Simulation summary

* Al1 As3 Ga2 [P3m1], +2% uniaxial strain along [11-20], other dimensions held: GW (G0W0@PBE) calculated Eg^dir 0.941 eV
* chalcopyrite CuBS2: DFT (LDA) calculated Eg^dir 1.655 eV; vs experimental value: band gap 3.61 eV (powder, UV-Vis diffuse reflectance)
* ordered Sc0.8In0.2N [I4/mmm], +3% uniaxial strain along [110]: DFT-PBE calculated Eg^dir 0.190 eV
* Al2AsBi [P-4m2]: DFT-PBE (remark: doubtful: the gap is so narrow that the bands may be crossed or inverted) calculated Eg^dir 0.017 eV
* Ga4 Mg1 O8 Zn1 [F-43m]: HSE06@PBE calculated Eg^dir 4.382 eV; vs experimental value: Zn0.5Mg0.5Ga2O4 (alloy, spinel, Fd-3m): band gap 4.75 eV (single crystal)
* YInGa2O6 [P-3m1]: DFT-PBEsol calculated Eg^dir 2.246 eV
* F1 H3 Hg1 Mg1 [Amm2], at 8 GPa: HSEsol calculated Eg^dir 1.832 eV
* Mo1 S6 Se2 W3 [Imm2], +2% biaxial strain in the (010) plane: B3LYP calculated Eg^dir 1.856 eV
* F6 Na2 Pd1 [Fm-3m]: DFT-PBEsol calculated Eg^dir 2.017 eV
* Ba4HfZr3O12 [Im-3m]: HSE06@PBE calculated Eg^dir 5.236 eV
* Ga3AlAs4 [P3m1]: GLLB-SC calculated Eg^dir 1.202 eV; vs experimental value: Ga0.75Al0.25As (alloy, F-43m): band gap 1.81 eV (film, 300 K, direct, reflectivity)
* Ru1 Se2 [Pnnm]: PBE0 calculated Eg^dir 2.567 eV